First-principles data

formula, space group, case, measured, theory, remark, result
ilmenite-type ZnTiO3, -, -, "a = 5.078, c = 13.924 Å (single crystal, single-crystal X-ray diffraction), density 5.12 g/cm³ (298 K)", r²SCAN, -, lattice constant a 5.082 Å; lattice constant c 13.89 Å; density 5.172 g/cm³; mean distance to the nearest neighbour 1.908 Å; mean distance from Zn to its 6 nearest neighbours 2.128 Å
PdS2, "Pbca, No. 61", "gold on the palladium site, 1 in 8", -, PBE+D3(BJ), -, substitution energy 1.25 eV
ZnCdNi4O8, "F-43m, No. 216", -, -, GGA-PBEsol, -, density of states within about 0.4 eV of the Fermi level 0.548 states/eV per atom; spin polarisation near the Fermi level 71.52 %; largest spin moment on one atom 0.724 μB
Ru4GeSi3, R3, "Al substituting for Ge, 1 in 4", -, GGA-PBE, doubtful: it includes the strain energy of another functional's geometry, substitution energy -0.76 eV
alpha-Ga4GeO8, C2/m, "neutral Ga vacancy (6-fold site), 26-atom cell", -, GGA-PBEsol, -, calculated widest gap near the Fermi level 1.811 eV; calculated gap between filled and empty levels 0.000 eV
MoN, P63/mmc, "neutral N vacancy, 32-atom cell, Mo-rich", -, GGA-PBEsol, -, formation energy 0.50 eV
SnSe2, P6222, "(10-11) surface, 10.1 Å film", -, PBE+D3, "doubtful: the cells may differ in a second way, such as a distortion that only some of them made, so their differences needn't come from the stated change", ionization potential 5.96 eV
GeSSe, P3m1, "sheet, 4 layers", -, HSE, "doubtful: the step to a band edge, which was taken from another method's bands, may not hold here", calculated band gap 0.23 eV
Zr2PtSe2S4, -, sheet, -, r²SCAN, -, electron affinity 4.96 eV
Mo2N, "P63/mmc, No. 194", "(10-10) surface, 5.0 Å film", "bulk Mo2N (phase not stated): band gap 0 eV (a metal, no gap)", GGA-PBE, -, calculated band gap 0.00 eV
FePdSi4, R-3m, "(11-20) surface, 5.6 Å film", -, GGA-PBEsol, -, work function 4.87 eV
MgO, "P42/mnm, No. 136", "(100) surface, 13.9 Å film", -, GGA-PBE, -, mean distance to the nearest neighbour 1.934 Å; distance between the film's outermost nuclei 11.46 Å; shortest distance between two atoms 1.871 Å
HfTiGe2Si2, F222, -, -, MACE-MPA-0 (machine-learned potential), -, volume 15.9 Å³/atom
Ba2IrO4, "I4/mmm, No. 139", "(001) surface, 19.6 Å film", -, PET-OMAD-S (machine-learned potential), -, surface energy 0.44 J/m2
ScGaAl2O6, "R3, No. 146", "neutral aluminum-on-gallium antisite defect, 40-atom cell, from the pure elements", -, SevenNet-0+D3(BJ) (machine-learned potential), -, formation energy -2.90 eV
CrP, "P63/mmc, No. 194", "(11-20) surface, 7.6 Å film", -, GGA-PBE, doubtful, density of states within about 0.2 eV of the Fermi level 0.816 states/eV per atom
InAlO3, "R32, No. 155", "lead on the indium site, 1 in 8", -, GGA-PBEsol, -, lattice constant a 5.227 Å; lattice constant c 13.63 Å; mean distance from the doped site to its 6 nearest neighbours 2.326 Å; change in volume per atom 1.510 %
KNa, "Pm-3m, No. 221", -, -, PET-OMAD-S (machine-learned potential), -, volume 52.4 Å³/atom
B2 ScAg, -, -, volume 19.86 Å³/atom (diffraction), PET-OMat-S (machine-learned potential), -, volume 20.3 Å³/atom
ZrTi2N3, "Immm, No. 71", -, -, GGA-PBEsol, -, density of states at the Fermi level 0.425 states/eV per atom
Cd3PbS2Se2, "I4/mmm, No. 139", -, -, GGA-PBEsol, doubtful: the cell and its end members may not have kept one structure, energy of mixing from Pb2SSe and Cd2SSe in the P4/mmm structure 12.42 meV/atom
ThSiS, "I4/mmm, No. 139", "phosphorus on the sulfur site, 1 in 10", -, r²SCAN, -, density of states within about 0.4 eV of the Fermi level 0.190 states/eV per atom
Hf3ZrNb4N8, P-6m2, -, -, GGA-PBEsol, -, density of states within about 0.4 eV of the Fermi level 0.357 states/eV per atom
Te, "Pm-3m, No. 221", -, -, GGA-PBE, -, density of states within about 0.2 eV of the Fermi level 0.581 states/eV per atom; mean Fermi velocity 15.46 10⁵ m/s
TiO2, "Pnma, No. 62", -, TiO2 (phase not stated): formation enthalpy -3.264 eV/atom (298 K), r²SCAN, doubtful: it includes the strain energy of another functional's geometry, formation energy -3.29 eV/atom
ScAl5N6, "R3, No. 146", "neutral nitrogen vacancy (site 2 of 4), 24-atom cell, from the pure elements", -, rev-vdW-DF2, doubtful: it includes the strain energy of another functional's geometry, formation energy 5.12 eV
α-quartz GeO2, "P3121, No. 152", "(0001) surface, 5.7 Å film", -, GGA-PBEsol, -, surface energy 1.73 J/m2
Mo2SeTe3, "Pmn21, No. 31", -, -, vdW-DF-cx, -, electron effective mass 0.53 m_e
cubic perovskite SrZrO3, -, "tantalum on the zirconium site, 1 in 8", -, GGA-PBE, -, lattice constant a 4.158 Å; mean distance from the doped site to its 6 nearest neighbours 2.018 Å; change in volume per atom -0.953 %
L10 PdPt, P4/mmm, "neutral Pd vacancy, 32-atom cell", -, GGA-PBE, -, mean outward shift of the defect site's first shell of neighbours -0.056 Å; largest shift of a host atom 0.079 Å
Pd6GeSi2, P-62m, -, -, GGA-PBEsol, -, formation energy -0.68 eV/atom
Ba2TiNbS6, "P-3m1, No. 164", "(10-10) surface, 5.8 Å film", -, LDA, -, work function 3.92 eV